First-principles data

Crystal	Symmetry	Case	Functional	Remark	Result	measured
SnGeSi6	P-42m	at 1.5 GPa	SevenNet-0 (machine-learned potential)	-	lowest zone-center optical phonon frequency (negative if imaginary) 106.8 cm⁻¹	-
tin monoselenide	-	atomically thin sheet, isotropic in-plane strain of +3%	r2SCAN	doubtful: it relaxed to a cell whose proportions differ from the given one's by over 8%	ΔE vs. the undeformed cell 10.34 meV atom⁻¹; average in-plane stress σ$_{2D}$ (+ tensile, − compressive) 1.118 N/m	-
As$_2$GaK$_2$Na	Ibam, orthorhombic	biaxial ε$_∥$ = -2%, (001) plane	PBEsol	-	distance from Na to its farthest first-shell neighbor 3.382 Å; ε$_{zz}$ (z normal to the (001) plane) 1.075 %	-
NbW	Pm-3m, cubic	-	SevenNet-l3i5 (machine-learned potential)	-	cell volume per atom 17 A^3/atom	-
GaN$_3$Sc$_2$	C2/m, monoclinic	-2% strain applied along the [100] axis	PBE	doubtful	electron band mass 0.36 m0	-
AlB$_6$Sb$_7$	Cm, monoclinic	+1.2% strain applied along the [100] axis	PBE	-	distance from Sb to its farthest first-shell neighbor 2.611 Å; average strain perpendicular to the loading direction -0.272 %	-
K$_2$O$_6$SbTa	P4/mmm, tetragonal	-	PBE	-	VRH shear modulus G 117.0 GPa; Hill Young's modulus E$_H$ 283.5 GPa; elastic constant C$_{11}$ 366.0 GPa; elastic constant C$_{12}$ 63.86 GPa; elastic constant C$_{13}$ 62.55 GPa	-
ordered Al$_{0.5}$Ga$_{1.5}$O$_3$	Cm, monoclinic	-	PET-OMAD-S (machine-learned potential)	-	cell volume per atom 10 A^3/atom	-
CaB6	Pm-3m	-	PBE	doubtful: differences from other cells or methods may come from unequal k-meshes, smearings or other settings; without LO-TO splitting	highest phonon wavenumber at q = 0 (without LO–TO splitting) 1259 cm⁻¹	highest zone-centre phonon = 1279 cm⁻¹ (powder, Raman at ambient pressure)
Ge	P43212	-	Tersoff (force field)	-	elastic constant C$_{44}$ 22.91 GPa; ν (Hill average) 0.229; empirically estimated Vickers hardness 3.326 GPa; longitudinal acoustic velocity (polycrystalline average) 3.363 km s⁻¹; polycrystalline shear wave velocity 1.994 km s⁻¹; θ$_D$ from the mean sound velocity 235.5 K	Ge (Fd-3m): longitudinal speed of sound = 5.41 km/s; Ge (cubic, Fd-3m): transverse speed of sound = 3.207 km/s (0 K); Ge (diamond cubic, Fd-3m): Poisson's ratio = 0.278 (125 to 375 K); Ge (diamond structure, Fd-3m): Debye temperature = 370 K (approximate value); Ge (diamond, Fd-3m): Knoop hardness = 800 kgf/mm² (298 K)
Hg5S3Se2	I-4m2	on the lattice of Cd5S3Se2	PBEsol	-	average distance from each atom to its closest neighbor 2.557 Å; mean distance d$_{avg}$ of the 4 nearest atoms from the Hg site 2.567 Å	-
HfSn2SiO8	Cmmm	+1.5% biaxial strain in the (001) plane	PBEsol	-	lattice parameter a 6.628 Å; b 6.685 Å; cell parameter along the c axis 6.124 Å; mass per unit volume 7.001 g/cm3; average distance from each atom to its closest neighbor 1.927 Å; shortest Sn nearest-neighbour distance 2.052 Å	-
WReS3Se	-	2D sheet	rev-vdW-DF2	doubtful	electron work function 4.6 eV	-
O$_6$ScTi$_2$Y	P3m1, trigonal	-	r2SCAN	-	cell volume per atom 11 A^3/atom	-
fcc chromium dihydride	-	-	SevenNet-l3i5 (machine-learned potential)	not the ground state	bulk modulus K 215 GPa	-
CoFe$_3$Mn$_3$	Cm, monoclinic	biaxial ε$_∥$ = -0.5%, (100) plane	PBE	doubtful	D(E) averaged from about 0.2 eV below to about 0.2 eV above E$_F$ 1.514 states/eV per atom	-